First-principles data

Q: What does r2SCAN+rVV10 give for trigonal Cl5 F1 Mg3 (space group P31m, #157)?
A: The volume is 21 Å³/atom.

Q: What does r2SCAN+U give for Li3Ni2Fe3O8 (space group Immm)?
A: The density is 5.09 g/cm³ and the energy above competing phases is 35 meV/atom.

Q: What does HSE06 give for monoclinic Al2 Be1 Ge1 O6 (space group P2<sub>1</sub>, #4)?
A: The calculated band gap is 6.3 eV.

Q: What does r²SCAN give for CrCoNi3B5 (space group Amm2)?
A: The formation energy is -0.3 eV/atom.

Q: What does r²SCAN give for tetragonal N2 Ti1 V1 (space group I4<sub>1</sub>/amd, #141)?
A: The volume is 9 Å³/atom.

Q: What does LDA give for orthorhombic Gd2 Mg3 Tl3 (space group Fmmm, #69)?
A: The magnetic moment is 0.0 μB/atom.

Task: estimate the r²SCAN result for hexagonal B1 Sn1 Ti2 (space group P-6m2, #187).
Answer: density 5.69 g/cm³, energy above competing phases 425 meV/atom, cohesive energy 4.96 eV/atom and states at Fermi level 0.41 per eV per atom

Task: estimate the r²SCAN result for trigonal Bi1 O6 Sb1 Sn1 (space group P312, #149).
Answer: calculated band gap 2.8 eV
Experiment gives Bi1 O6 Sb1 Sn1 (cubic pyrochlore, Fd-3m) a band gap of 2.83 eV (powder, UV-vis diffuse reflectance).

Q: What does GW (G0W0@HSE06) give for orthorhombic Au1 In1 Te2 (space group Ibam, #72) (start: HSE06)?
A: The calculated band gap is 1.6 eV.

Q: What does r2SCAN+U give for triclinic Co1 Cs4 Fe3 O8 (space group P1, #1)?
A: The volume is 19 Å³/atom.

Q: What does r2SCAN fit to orders, mean field give for AgInCr4Se8 (space group F-43m)?
A: The mean-field Curie temperature by the fit to orders is 356 K.

Task: estimate the r2SCAN+rVV10 result for tetragonal Cl2 Co1 (space group I-42d, #122).
Answer: volume 24 Å³/atom
Experiment gives Cl2 Co1 (R-3m) a volume of 21.09 Å³/atom (diffraction).